CrSCl, two-dimensional crystal by TM (remark: doubtful) -> electron affinity χ 4.81 eV
MgAuB4 (magnesium gold boride) (space group P6/mmm), 1/1 superlattice by WC -> E_f 0.26 eV per atom
Hf2RhAu3 intermetallic (space group P4mm) by DFT-r2SCAN -> E_f -0.74 eV per atom
ordered AlSb0.5As0.5 (space group P-42_1m), 2/2 superlattice by DFT-r2SCAN -> V/N 27.3 Å3/atom
CaIrPtSiGe (space group P2_1/m), 2/2 superlattice by DFT-PBEsol -> DOS within ~0.4 eV of EF 0.360 states/eV per atom
YLu (space group P-6m2), 3 + 3 superlattice by r2SCAN+SOC -> E_f 0.01 eV per atom
ZrScCu2Si2 (zirconium scandium copper silicide) (space group P2_1/m), 1/1 superlattice by PET-OMat-S (machine-learned potential) -> Debye temperature from elastic constants 484.7 K
VMoWSi3C6 (space group P3m1), 1/1 superlattice by DFT-r2SCAN -> computed band gap Eg 0.00 eV
tetragonal Pt2Si by PET-OMat-S (machine-learned potential) -> B0 205 GPa
MgCu2SnSe4 (magnesium copper tin selenide) (space group P-42m) by SCAN+rVV10 (remark: doubtful: it includes the strain energy of another functional's geometry) -> E_f -0.55 eV per atom
VWIr4 (space group P2/c), 2 + 2 superlattice by DFT-PBEsol -> E_f -0.32 eV per atom
HfBiSb (space group P4/nmm), 1 + 1 superlattice by DFT-r2SCAN -> DOS within ~0.4 eV of EF 0.312 states/eV per atom, Voigt–Reuss–Hill shear modulus 32.08 GPa, Hill-averaged Young's modulus 85.34 GPa, c11 125.8 GPa, c13 46.04 GPa, c33 147.9 GPa
SrLaAu4Sn4 intermetallic (space group P4mm), 1/1 superlattice by OFR2 (remark: doubtful: it includes the strain energy of another functional's geometry) -> E_f -0.61 eV per atom
W2Pt2AlCu (space group P21/m), 2 + 2 superlattice by MN15-L -> DOS within ~0.4 eV of EF 0.505 states/eV per atom
LaAu2Sn2 intermetallic (space group P4/nmm) by DFT-r2SCAN -> E_f -0.67 eV per atom
ZnGePSb (space group Cc) by MACE-MPA-0 (machine-learned potential) -> Voigt–Reuss–Hill shear modulus 25.94 GPa, Hill-averaged Young's modulus 68.14 GPa, highest Γ-point phonon frequency of the simulation cell 318.9 cm^-1, Poisson's ratio (Voigt–Reuss–Hill average) 0.313, longitudinal wave velocity of the polycrystalline aggregate 4.389 km s⁻¹, aggregate shear-wave velocity VS 2.289 km s⁻¹
Co2AsTe2, two-dimensional crystal, parallel-stacked bilayer, Te on top of Te by HSE06+D3(BJ) (remark: doubtful) -> work function 5.02 eV
TiMnV4Mo2 intermetallic (space group Pmmm), 1/1 superlattice by PET-OMat-S (machine-learned potential) -> Voigt–Reuss–Hill shear modulus 43.19 GPa, Hill-averaged Young's modulus 120.2 GPa, Poisson's ratio (Voigt–Reuss–Hill average) 0.392, longitudinal wave velocity of the polycrystalline aggregate 5.739 km s⁻¹, aggregate shear-wave velocity VS 2.417 km s⁻¹, Debye temperature from elastic constants 337.6 K
SrLaLiSTe2 (space group Cmcm) by DFT-PBEsol -> V/N 28.2 Å3/atom
K2FeRuO6 (potassium iron ruthenium oxide) (space group Fm-3m), 1/1 superlattice by OFR2 -> DOS within ~0.4 eV of EF 0.443 states/eV per atom, spin polarisation near the Fermi level -6.86 %, maximum local spin moment 3.649 μB
BaCa2Mg intermetallic (space group P4mm) by DFT-HSE06 -> B0 16 GPa
LaAlSe2 (space group Pm) by PBEsol+D3(BJ) (remark: doubtful: it includes the strain energy of another functional's geometry) -> E_f -1.36 eV per atom
NbVRu4Zn2 intermetallic (space group P4/mmm), 1/1 superlattice by PET-MAD-S 1.6 (machine-learned potential) -> c44 63.99 GPa, Poisson's ratio (Voigt–Reuss–Hill average) 0.316, longitudinal wave velocity of the polycrystalline aggregate 5.534 km s⁻¹, aggregate shear-wave velocity VS 2.872 km s⁻¹, Debye temperature from elastic constants 397.3 K
2H-AgAlO2 by DFT-HSE06 -> V/N 11.0 Å3/atom; vs experiment: volume 11.09 Å³/atom (diffraction)
D022 TiAl3 by MS0 -> computed band gap Eg 0.00 eV; vs experiment: TiAl3 (phase not stated): band gap 0 eV (metallic, no gap)
TiNbAl2 intermetallic (space group P4/mmm), 1/1 superlattice by BEEF-vdW -> E_f -0.37 eV per atom
BaPt2Cu2Au (space group Cccm) by DFT-r2SCAN -> E_f -0.38 eV per atom
ZnWN2 (zinc tungsten nitride) (space group P6_3mc) by DFT (LDA) -> computed band gap Eg 0.00 eV
Mg2Cd2Hg2S4TeSe (space group Cm), 1/1 superlattice by DFT-r2SCAN -> E_f -0.78 eV per atom
VCrPt2 intermetallic (space group P4/mmm), 2/2 superlattice by MACE-MPA-0 (machine-learned potential) -> E_f -0.36 eV per atom
Sc3BiS2 (scandium bismuth sulfide) (space group Immm) by SevenNet-l3i5 (machine-learned potential) -> E_f -1.41 eV per atom
VFeNiPt intermetallic (space group P4/mmm), 1/1 superlattice by PET-OMat-S (machine-learned potential) -> c44 138.9 GPa, Poisson's ratio (Voigt–Reuss–Hill average) 0.272, longitudinal wave velocity of the polycrystalline aggregate 5.562 km s⁻¹, aggregate shear-wave velocity VS 3.113 km s⁻¹, Debye temperature from elastic constants 440.7 K